crystal & space group & system & theory & remark & result & measured \\
\hline
tetragonal intermetallic LaIrAl3 & No. 107 & - & SevenNet-0 (machine-learned potential) & doubtful: it relaxed to a cell whose proportions differ from the given one's by over 8% & VRH shear modulus G 24.76 GPa; isotropic Young's modulus in the Voigt–Reuss–Hill (VRH) scheme 68.87 GPa; C11 136.1 GPa; C12 71.88 GPa; C13 98.45 GPa; C33 149.8 GPa & - \\
monoclinic ordered Cd0.25Hg0.75Te0.5Se0.5 & No. 5 & - & DFT (PBEsol) & - & V/N 31.4 Å³/atom & - \\
orthorhombic distrontium copper trioxide (Sr2CuO3) & No. 71 & +2% (010) biaxial strain, out-of-plane dimension fixed & r2SCAN meta-GGA & - & ⟨d_NN⟩ 2.169 Å; shortest bond length from Cu to its first coordination sphere 1.965 Å; distance from copper to the furthest atom in its first coordination sphere 1.967 Å & - \\
cubic SrSnF6 (strontium tin fluoride) & No. 225 & - & DD-RSH-CAM & - & theoretical band gap 13.62 eV & - \\
tetragonal intermetallic TiPt2Cu & No. 139 & - & r2SCAN+SOC & - & density of states within about 0.2 eV of the Fermi energy 0.430 states/eV per atom; Fermi velocity averaged over the Fermi surface 4.941 10⁵ m/s & - \\
scheelite lutetium vanadate & - & - & HSE12s & - & theoretical band gap 4.46 eV & LuVO4 (I41/amd): band gap 3.87 eV (luminescence excitation spectra) \\
tetragonal GeMoSi & No. 107 & - & rev-vdW-DF2 & - & V/N 14.6 Å³/atom & - \\
tetragonal Ag4O3 (silver oxide) & No. 141 & - & HSE06 hybrid DFT & - & density of states within about 0.4 eV of the Fermi energy 0.312 states/eV per atom & - \\